| Compound | Space group | System | Method | Remark | Result | experiment |
|---|---|---|---|---|---|---|
| HgPbSe2 | R3m | - | DFT (LDA) | - | cell volume per atom 28.6 Å³/atom | - |
| Mo3ReS8 | Pmm2 | - | r2SCAN+D3(BJ) | - | density of electronic states g(E) within roughly 0.4 eV on either side of the Fermi level 0.233 states/eV per atom | - |
| Cd3ZnS4 | Cm | +2.4% uniaxial strain along [100] | DFT-PBEsol | - | cell volume per atom 23.3 Å³/atom | - |
| Al2ScBiO6 | I-42m | 4 GPa | DFT-PBE | - | cell volume per atom 10.2 Å³/atom | - |
| CoMg2CdO4 | Pm | - | DFT-PBEsol | - | cell volume per atom 12.8 Å³/atom | - |
| CSi7 | Cm | -0.75% biaxial strain in the (001) plane | DFT-PBEsol | - | theoretical electronic band gap 0.00 eV | - |
| θ-aluminum(III) oxide | C2/m | under uniaxial strain of -1% in the [001] direction | DFT-PBEsol | - | theoretical smallest direct gap 4.830 eV | unstrained Al2O3 (α, R-3c): band gap 8.7 eV (single crystal) |
| SnSi2 | P6/mmm | - | DFT-r2SCAN | doubtful: it relaxed to a cell whose proportions differ from the given one's by over 8% | cell volume per atom 20.2 Å³/atom | - |
| Co2FeAl | P4/mmm | - | DFT-r2SCAN | doubtful: it includes the strain energy of another functional's geometry | E_form -0.38 eV/atom | Co2FeAl (alloy, Pm-3m): formation enthalpy -90 kJ/mol (298 K, high-temperature direct synthesis calorimetry) |
| monoclinic CuF2 | P21/c | -4.5% uniaxial strain along [001] | DFT-PBE | not the ground state; doubtful | strain averaged over the two transverse directions 1.888 % | - |
| PtRh5B6 | R32 | - | MACE-MPA-0 (machine-learned potential) | - | G_VRH 96.30 GPa; E_VRH 259.6 GPa; elastic modulus C11 455.4 GPa; elastic modulus C12 274.9 GPa; elastic modulus C13 237.4 GPa; elastic modulus C33 281.2 GPa | - |
| rock-salt AgF | Fm-3m | - | DFT (LDA) | doubtful | density of electronic states g(E) within roughly 0.2 eV on either side of the Fermi level 0.237 states/eV per atom | - |
| ditantalum pentoxide | Pbam | - | DFT (LDA) | - | cell volume per atom 16.6 Å³/atom | Ta2O5 (Pmmm): volume 12.73 Å³/atom (diffraction) |
| AlGaInP3 | P3m1 | under biaxial strain of +3% in the (0001) plane, other dimensions fixed | DFT-PBEsol | - | lowest q = 0 optical phonon frequency ν_opt (minus sign if imaginary) 61.25 cm^-1 | - |
| VWO4 | Cmmm | under uniaxial strain of +2.4% in the [100] direction | DFT-PBE | - | density of electronic states g(E) within roughly 0.2 eV on either side of the Fermi level 0.437 states/eV per atom; degree of spin polarisation around E_F 51.28 %; maximum site-projected spin moment 1.660 μB; strain-induced change in total energy 9.349 meV per atom; tension-positive uniaxial stress 11.75 GPa | - |
| beta-LiPb | Pm-3m | - | DFT-r2SCAN | - | cell volume per atom 22.1 Å³/atom | volume 21.84 Å³/atom (diffraction) |
| ZnI2O6 | P21 | under biaxial strain of +1.5% in the (001) plane, other dimensions fixed | DFT-r2SCAN | - | strain-induced change in total energy 1.257 meV per atom; average in-plane stress (σ_xx + σ_yy)/2 (tensile > 0) 1.266 GPa | - |
| Ag3TlSe2 | C2/m | (001) plane strained biaxially by -1.6% | DFT-r2SCAN | - | cell volume per atom 23.8 Å³/atom | - |
| IrNiCl6 | C2 | under uniaxial strain of -4.5% in the [100] direction | DFT (LDA) | - | density of electronic states g(E) within roughly 0.2 eV on either side of the Fermi level 0.536 states/eV per atom; degree of spin polarisation around E_F 93.27 %; maximum site-projected spin moment 0.757 μB; strain-induced change in total energy 9.246 meV per atom; tension-positive uniaxial stress -3.461 GPa | - |
| CuNaSe | P4/nmm | under uniaxial strain of +1% in the [110] direction | DFT (LDA) | - | lowest q = 0 optical phonon frequency ν_opt (minus sign if imaginary) 57.90 cm^-1 | - |
| Ni5CoFeMn | P4/mmm | keeping the MnFePtNi5 lattice | DFT-r2SCAN | doubtful | net magnetization 1.52 μ_B/atom | - |
| BiSbO4 | Cmmm | +0.8% uniaxial strain along [001] | DFT-PBE | - | lowest q = 0 optical phonon frequency ν_opt (minus sign if imaginary) 74.59 cm^-1; mean electronic dielectric constant ε_∞ 6.489 | - |
| BeMgSe2 | P63mc | - | PET-MAD-S 1.6 (machine-learned potential) | - | G_VRH 27.04 GPa; E_VRH 69.53 GPa; elastic modulus C11 89.06 GPa; elastic modulus C12 33.01 GPa; elastic modulus C13 29.79 GPa; elastic modulus C33 128.9 GPa | - |
| Al2GaInO6 | Cm | - | DFT-PBE | - | theoretical electronic band gap 1.94 eV | - |